Calculated properties

Formula; Symmetry; Case; Theory; Remark; Result; observed
rhombohedral C2 Ge5 Si5 Sn2; No. 160; uniaxial [0001] strain of -1%; GFN1-xTB (tight binding); -; density of states within about 0.4 eV of the Fermi energy 0.143 states/eV per atom; -
VMo3Te2S6; Pm; +1.6% uniaxial strain along [100]; rVV10; -; "density of states within about 0.4 eV of the Fermi energy 0.436 states/eV per atom; strain energy per atom 2.329 meV/atom; σ (uniaxial, tension positive) 2.240 GPa"; -
Ta3WSi2; C2; +2.4% shear strain between [001] and [010]; DFT (PBE); -; "density of states within about 0.4 eV of the Fermi energy 0.634 states/eV per atom; strain energy per atom 3.248 meV/atom; stress in shear 2.790 GPa"; -
1T-FeI2; -; uniaxial [11-20] strain of +1%; r2SCAN+rVV10; -; "density of states within about 0.4 eV of the Fermi energy 0.759 states/eV per atom; maximum local spin moment 3.508 μ_B; strain energy per atom 0.519 meV/atom; σ (uniaxial, tension positive) 0.545 GPa"; unstrained FeI2 (P-3m1): ordered moment = 3.7 μB (for Fe)
monoclinic C5 Mo6; No. 12; -; DFT (PBEsol); -; density of states within about 0.4 eV of the Fermi energy 0.591 states/eV per atom; -
trigonal Al2 C4 Ti3 V3; No. 156; -; DFT (PBEsol); -; density of states within about 0.4 eV of the Fermi energy 0.434 states/eV per atom; -
cubic Co1 Nb1; No. 221; -; DFT (PBEsol); -; "density of states within about 0.4 eV of the Fermi energy 1.144 states/eV per atom; maximum local spin moment 1.125 μ_B"; -
TiMoRu2Si2; Pmc21; -; DFT (PBE); -; density of states within about 0.4 eV of the Fermi energy 0.724 states/eV per atom; -
cubic O2 Ru1; No. 205; -; DFT-LDA; -; density of states within about 0.4 eV of the Fermi energy 0.485 states/eV per atom; -
rhombohedral N7 Nb6 Ta1; No. 148; -; vdW-DF-cx; -; density of states within about 0.4 eV of the Fermi energy 0.427 states/eV per atom; -
hexagonal C3 In1 Nb4; No. 194; uniaxial [0001] strain of +0.8%; DFT (PBEsol); -; "density of states within about 0.4 eV of the Fermi energy 0.271 states/eV per atom; strain energy per atom 0.839 meV/atom; σ (uniaxial, tension positive) 2.491 GPa"; -
hexagonal S2 Ta1; No. 186; -; DFT (PBE); doubtful; density of states within about 0.4 eV of the Fermi energy 0.616 states/eV per atom; -
hexagonal Ni7 Si4; No. 187; +1% (0001) biaxial strain, out-of-plane dimension fixed; DFT-LDA; -; "density of states within about 0.4 eV of the Fermi energy 0.478 states/eV per atom; strain energy per atom 4.049 meV/atom; average in-plane normal stress (+ tensile, − compressive) 5.675 GPa"; -
orthorhombic Ba2 Ca1 Nb3 O9; No. 65; -; DFT (r2SCAN); -; density of states within about 0.4 eV of the Fermi energy 0.240 states/eV per atom; -
orthorhombic Co2 Mo1 Si2 Ti1; No. 31; -; DFT (PBE); -; density of states within about 0.4 eV of the Fermi energy 0.661 states/eV per atom; -
ThB12; Fm-3m; +1.2% biaxial strain in the (111) plane; DFT (r2SCAN); -; "density of states within about 0.4 eV of the Fermi energy 0.126 states/eV per atom; strain energy per atom 4.587 meV/atom; average in-plane normal stress (+ tensile, − compressive) 7.069 GPa"; -
trigonal Nb1 S2 Se6 W3; No. 156; -; GFN1-xTB (tight binding); -; density of states within about 0.4 eV of the Fermi energy 0.366 states/eV per atom; -
hexagonal B2 Mo1; No. 191; same cell size and shape as MnB2; DFT-LDA; -; density of states within about 0.4 eV of the Fermi energy 0.394 states/eV per atom; -
orthorhombic As1 Ba4 Bi1; No. 63; (100) in-plane biaxial strain of +2.25%; DFT (PBE); -; "density of states within about 0.4 eV of the Fermi energy 0.613 states/eV per atom; average in-plane normal stress (+ tensile, − compressive) 1.207 GPa"; -
monoclinic Ge4 Si6 W5; No. 8; (001) in-plane biaxial strain of -1%; DFT (r2SCAN); -; density of states within about 0.4 eV of the Fermi energy 0.137 states/eV per atom; -
LiCo6B4; P-6m2; -; DFT (PBEsol); -; "density of states within about 0.4 eV of the Fermi energy 0.809 states/eV per atom; maximum local spin moment 0.003 μ_B"; -
Hf5Pt3Si8; Pm; on the lattice of Ti5Pt3Si8; DFT (r2SCAN); -; density of states within about 0.4 eV of the Fermi energy 0.341 states/eV per atom; -
rhombohedral Li3 O8 Os3 Pd1; No. 166; -; DFT (PBEsol); doubtful: two programs disagree under PBEsol; density of states within about 0.4 eV of the Fermi energy 0.525 states/eV per atom; -
HfNb3O8; Immm; -; PW91; -; density of states within about 0.4 eV of the Fermi energy 0.489 states/eV per atom; -